DFT results

1. Y5Fe2S2 in Cmcm, #63: r2SCAN meta-GGA volume 22.1 Å³ per atom
2. Rb2LiRuBr6 in C2/m: r2SCAN+rVV10 volume 28.9 Å³ per atom
3. Ra2CuUS5 in Cmc2_1, #36: r2SCAN+rVV10 volume 26.8 Å³ per atom
4. NbVFe in Imma, #74: r2SCAN meta-GGA volume 14.2 Å³ per atom
5. Ca15NiIr4O24 in P2, #3: r2SCAN+U volume 12.6 Å³ per atom
6. CaP3 in C2/m, #12: r2SCAN meta-GGA volume 20.3 Å³ per atom
7. CaCrOTe2 in C2/m, #12: r2SCAN meta-GGA volume 21.7 Å³ per atom
8. SrPt2GaSn in P2_1/m, #11: r2SCAN meta-GGA volume 21.7 Å³ per atom
9. BaPuBr6 in R-3, #148: r2SCAN+U volume 38.7 Å³ per atom
10. Ca5CuAg2 in Pbam, #55: r2SCAN meta-GGA volume 29.2 Å³ per atom
11. Cs3VOF5 in I4mm, #107: r2SCAN+U volume 20.9 Å³ per atom
12. Pd3As2 in Ibam, #72: r2SCAN meta-GGA volume 16.7 Å³ per atom
13. C13H11ClN2OPt in P-1: r2SCAN+rVV10 volume 9.9 Å³ per atom
14. TiRuPt in Amm2, #38: r2SCAN meta-GGA volume 14.7 Å³ per atom
15. Cs5Sb2Br2 in Cmce, #64: r2SCAN+rVV10 volume 46.8 Å³ per atom
16. YNbN2 in Pnma, #62: r2SCAN meta-GGA volume 12.6 Å³ per atom
17. Sr5Ag in P4/mmm, #123: r2SCAN meta-GGA volume 46.6 Å³ per atom
18. Co5PtSe12 in C2/m, #12: r2SCAN+rVV10 volume 18.7 Å³ per atom
19. Fe14ZnGa in Cmmm, #65: r2SCAN meta-GGA volume 11.9 Å³ per atom
20. Cs3Rb2AgCl6 in C2/m, #12: r2SCAN+rVV10 volume 34.6 Å³ per atom
21. Ca7Ge3N2 in Cmmm: r2SCAN meta-GGA volume 22.2 Å³ per atom
22. VSb2F8 in C2/c, #15: r2SCAN+U volume 18.0 Å³ per atom
23. Ba2ScNpS6 in P2_1/c, #14: r2SCAN+rVV10 volume 25.6 Å³ per atom
24. BaYb2CuO5 in Pnma: r2SCAN+U volume 13.2 Å³ per atom [measured: volume = 13.28 Å³/atom (diffraction)]
25. GdCuGe in P6_3/mmc, #194: r2SCAN meta-GGA volume 19.6 Å³ per atom
26. C3H16Cd2N2O14S3 in P-1, #2: r2SCAN+rVV10 volume 9.1 Å³ per atom [measured: volume = 9.49 Å³/atom (293 K, diffraction)]
27. Au2InBi in R-3m, #166: r2SCAN meta-GGA volume 24.0 Å³ per atom
28. La3Ni3Si7 in Amm2: r2SCAN meta-GGA volume 17.6 Å³ per atom
29. HfIr in Cmcm, #63: r2SCAN meta-GGA volume 17.8 Å³ per atom
30. Sc4NiPdCu2 in R-3m, #166: r2SCAN meta-GGA volume 16.8 Å³ per atom
31. Ca2TeS in P6_3/mmc, #194: r2SCAN+rVV10 volume 27.2 Å³ per atom
32. LaAu5In in I-4m2, #119: r2SCAN meta-GGA volume 20.6 Å³ per atom